[revPBE+D3] trigonal Se (P3221) (remark: without LO-TO splitting): highest Γ-point phonon frequency = 211 cm-1 [measured: highest zone-centre phonon 237 cm⁻¹ (trigonal, A1 Raman)]
[PBEsol] anatase-type zirconium dioxide, uniaxially strained by -0.75% along [001] (remark: without LO-TO splitting): highest Γ-point phonon frequency = 613 cm-1 [measured: unstrained ZrO2 (monoclinic, P21/c): highest zone-centre phonon 757 cm⁻¹ (highest Raman-active mode, Raman spectroscopy)]
[SevenNet-0+D3(BJ) (machine-learned potential)] half-Heusler titanium nickel tin (F-43m, no. 216), (001)-plane biaxial strain: +0.75% (remark: without LO-TO splitting): highest Γ-point phonon frequency = 210 cm-1 [measured: unstrained TiNiSn (F-43m): highest zone-centre phonon 255 cm⁻¹ (Raman spectroscopy)]
[PBEsol] ScGa2AlN4 (P-42m), at 16 GPa (remark: without LO-TO splitting): highest Γ-point phonon frequency = 749 cm-1
[PBEsol] GaAl4P4As (R3m), at 2 GPa (remark: without LO-TO splitting): highest Γ-point phonon frequency = 477 cm-1
[MACE-MPA-0 (machine-learned potential)] MgCd4S5 (R3m, no. 160) (remark: without LO-TO splitting): highest Γ-point phonon frequency = 344 cm-1
[LDA] Al2PAs (P3m1, no. 156) (remark: without LO-TO splitting): highest Γ-point phonon frequency = 464 cm-1
[MACE-MPA-0 (machine-learned potential)] Zn6B2C3O3 (Pmm2, no. 25) (remark: without LO-TO splitting): highest Γ-point phonon frequency = 1518 cm-1
[PBEsol] Ta3NbS8, 2D sheet, biaxial strain ε∥ = +1% (remark: without LO-TO splitting): highest Γ-point phonon frequency = 388 cm-1
[PET-OMat-S (machine-learned potential)] Ni2Cu3Al (Pm, no. 6) (remark: without LO-TO splitting): highest Γ-point phonon frequency = 340 cm-1
[MACE-MPA-0 (machine-learned potential)] Zn2PbAs (Pm) (remark: doubtful; without LO-TO splitting): highest Γ-point phonon frequency = 121 cm-1
[LDA] rocksalt titanium nitride (remark: without LO-TO splitting): highest Γ-point phonon frequency = 554 cm-1
[MACE-MPA-0 (machine-learned potential)] CrOBr, sheet (remark: without LO-TO splitting): highest Γ-point phonon frequency = 468 cm-1
[PET-MAD-S 1.6 (machine-learned potential)] Hf2Nb3N5 (R-3m, no. 166) (remark: without LO-TO splitting): highest Γ-point phonon frequency = 555 cm-1
[MACE-MPA-0+D3(BJ) (machine-learned potential)] LuIn2GaO6 (R3) (remark: without LO-TO splitting): highest Γ-point phonon frequency = 605 cm-1
[r2SCAN+D3(BJ)] Hf2ZrS6 (P-3m1), +0.75% uniaxial strain along [1-100] (remark: without LO-TO splitting): highest Γ-point phonon frequency = 353 cm-1
[rev-vdW-DF2] sulfur (P3221, no. 154), (0001)-plane biaxial strain: +0.75% (remark: without LO-TO splitting): highest Γ-point phonon frequency = 478 cm-1 [measured: unstrained S (Fddd): highest zone-centre phonon 477 cm⁻¹ (the highest of the modes with A_g symmetry, below 20 K, by vibrational spectroscopy)]
[PET-OMAD-S (machine-learned potential)] PbHgS2 (R-3m, no. 166) (remark: without LO-TO splitting): highest Γ-point phonon frequency = 226 cm-1
[MACE-MPA-0 (machine-learned potential)] Ba2SnSi2O8 (P4bm) (remark: without LO-TO splitting): highest Γ-point phonon frequency = 998 cm-1
[PBEsol] IrAl2 (P4/mmm, no. 123), uniaxially strained by +1% along [110] (remark: without LO-TO splitting): highest Γ-point phonon frequency = 381 cm-1
[PBEsol] LaB2 (I4/mmm, no. 139), at the lattice parameters of LaC2 (remark: without LO-TO splitting): highest Γ-point phonon frequency = 1115 cm-1
[SevenNet-0 (machine-learned potential)] Pb2Si3C3Sn2 (R3m) (remark: without LO-TO splitting): highest Γ-point phonon frequency = 762 cm-1
[PBEsol] CsAuO (Cmcm) (remark: without LO-TO splitting): highest Γ-point phonon frequency = 530 cm-1
[PBEsol] ScAlN2 (C2/m, no. 12), (001)-plane biaxial strain: +3% (remark: without LO-TO splitting): highest Γ-point phonon frequency = 706 cm-1
[MACE-MPA-0 (machine-learned potential)] Ta2W3 (C2/m, no. 12) (remark: without LO-TO splitting): highest Γ-point phonon frequency = 178 cm-1
[PET-OMat-S (machine-learned potential)] Lu3Pt2CoBi3 (Imm2, no. 44) (remark: without LO-TO splitting): highest Γ-point phonon frequency = 167 cm-1
[MACE-MPA-0 (machine-learned potential)] potassium lutetium sulfide (R-3m, no. 166), at 0.5 GPa (remark: without LO-TO splitting): highest Γ-point phonon frequency = 275 cm-1 [measured: KLuS2 (R-3m) at ambient pressure: highest zone-centre phonon 287 cm⁻¹ (single crystal, 300 K, Raman)]
[LDA] 1T-titanium disulfide (P-3m1, no. 164) (remark: without LO-TO splitting): highest Γ-point phonon frequency = 391 cm-1
[PBE] InAl2P2As (P3m1, no. 156), +2.25% [1-100]/[11-20] shear strain (remark: without LO-TO splitting): highest Γ-point phonon frequency = 410 cm-1
[LDA] SrCaTi2O6 (I-42m, no. 121) (remark: without LO-TO splitting): highest Γ-point phonon frequency = 838 cm-1
[Stillinger-Weber (force field)] β-HgS (F-43m) (remark: without LO-TO splitting): highest Γ-point phonon frequency = 349 cm-1 [measured: HgS (F-43m): highest zone-centre phonon 177 cm⁻¹ (film, optical spectra)]
[GFN1-xTB (tight binding)] wurtzite SiGe (P63mc, no. 186), uniaxially strained by -1% along [1-100] (remark: without LO-TO splitting): highest Γ-point phonon frequency = 338 cm-1 [measured: Si0.5Ge0.5 (diamond-type random alloy, Fd-3m): highest zone-centre phonon 490 cm⁻¹ (film, 300 K, Raman scattering)]